Calculated properties

Compound & Symmetry & System & Functional & Remark & Result & experimental value \\
\hline
Ta$_2$RhAl$_3$ & P6$_3$/mmc & - & mBEEF & - & volume 15 Å³/atom & - \\
TaPtSi & Pnma & - & LDA & - & volume 15 Å³/atom & - \\
LaAuCu$_4$ & F-43m & - & HSE06 & without LO-TO splitting & highest phonon wavenumber at q = 0 (without LO–TO splitting) 230 cm-1 & - \\
ordered InP$_{0.8}$Sb$_{0.2}$ & I-4 & - & HSE06 & - & calculated smallest valence-to-conduction band gap at the same k-point 1.069 eV & - \\
TaAgNi$_2$ & I4/mmm & - & PBEsol & - & density of states within about 0.2 eV of the Fermi energy 0.935 states/eV per atom; mean Fermi velocity ⟨v$_F$⟩ 2.189 10⁵ m/s; shear modulus (VRH average) 49.85 GPa; modulus of elasticity (Hill average) 138.7 GPa; stiffness matrix element C11 272.3 GPa; stiffness matrix element C12 158.5 GPa & - \\
Ag$_3$Si & P6$_3$/mmc & - & PBEsol & - & formation energy 0.1 eV/atom & - \\
ordered Mo$_{0.5}$W$_{0.5}$Se$_3$ & C2/m & - & PBEsol & - & formation energy -0.3 eV/atom & - \\
zinc-blende Si$_{0.5}$Ge$_{0.5}$ & F-43m & +1.2% shear strain between [001] and [110] & r2SCAN & without LO-TO splitting & highest phonon wavenumber at q = 0 (without LO–TO splitting) 418 cm-1 & Si0.5Ge0.5 (diamond-type random alloy, Fd-3m): highest zone-centre phonon = 490 cm⁻¹ (film, 300 K, Raman scattering) \\
BePbPAs & I212121 & - & LDA & - & density of states within about 0.2 eV of the Fermi energy 0.035 states/eV per atom & - \\
Zr$_3$Nb$_2$MoN$_6$ & P3m1 & - & HSE06 & - & density of states within about 0.4 eV of the Fermi energy 0.303 states/eV per atom & - \\
ordered Cs$_{0.4}$K$_{0.6}$Cl$_{0.2}$I$_{0.8}$ & Immm & - & HSE06 & - & volume 49 Å³/atom & - \\
Sr$_2$N$_2$Cl & C2/c & -3% biaxial strain in the (001) plane & r2SCAN & - & length of lattice vector a 14.21 Å; lattice parameter b 3.981 Å; lattice parameter c 6.916 Å; density ρ 4.152 g/cm3; mean nearest-neighbour distance 2.060 Å; shortest N–neighbor distance in the first coordination shell 1.310 Å & - \\
VMoIrCu & Pmmm & - & LDA & - & density of states within about 0.2 eV of the Fermi energy 0.668 states/eV per atom; mean Fermi velocity ⟨v$_F$⟩ 4.303 10⁵ m/s & - \\
ScZrP$_2$ & I4$_1$/amd & - & r2SCAN+SOC & - & density of states within about 0.2 eV of the Fermi energy 0.337 states/eV per atom & - \\
MgCdZnS$_3$ & R3m & +1% uniaxial strain along [11-20] & HSE12s & - & calculated E$_g$ 2.9 eV & - \\
BaCa$_2$SrNb$_2$O$_9$ & P-3m1 & - & PBEsol & - & volume 15 Å³/atom & - \\
Mg2SbAsO6 & Cmcm & - & MACE-MPA-0 (machine-learned potential) & - & volume 14 Å³/atom & - \\
Sr5MgO6 & C2/m & +1% biaxial strain in the (100) plane & LDA & - & volume 15 Å³/atom & - \\
HgN2 & C2/m & - & r2SCAN & - & wavenumber of the lowest-lying optical phonon at the Brillouin zone centre (negative if imaginary) -48.88 cm-1 & - \\
B2NP & P-4m2 & -1% uniaxial strain along [001] & r2SCAN & - & length of lattice vector a 2.908 Å; lattice parameter c 4.095 Å; density ρ 3.194 g/cm3; mean nearest-neighbour distance 1.735 Å; shortest B–neighbor distance in the first coordination shell 1.686 Å; distance from boron to the furthest atom in its first coordination sphere 1.881 Å & - \\
lithium aluminum diselenide & R$\bar{3}$m & - & r2SCAN & - & directionally averaged lattice thermal conductivity κ$_L$ at 300 K 3.021 W/m-K; phonon thermal conductivity perpendicular to the c-axis at 300 K 3.864 W/m-K; lattice contribution to the c-axis thermal conductivity at 300 K 1.333 W/m-K; lattice thermal conductivity (κ$_{xx}$ + κ$_{yy}$ + κ$_{zz}$)/3 at 300 K with one isotope per element 3.070 W/m-K & - \\
MnGa & P2$_1$3 & - & MS1 & - & calculated E$_g$ 0.0 eV & - \\
LaCoP & I4$_1$md & - & r2SCAN+SOC & - & volume 19 Å³/atom & - \\
PtTe5 & P2/m & +2.25% shear strain between [010] and [100] & HSE06 & - & calculated E$_g$ 0.0 eV & - \\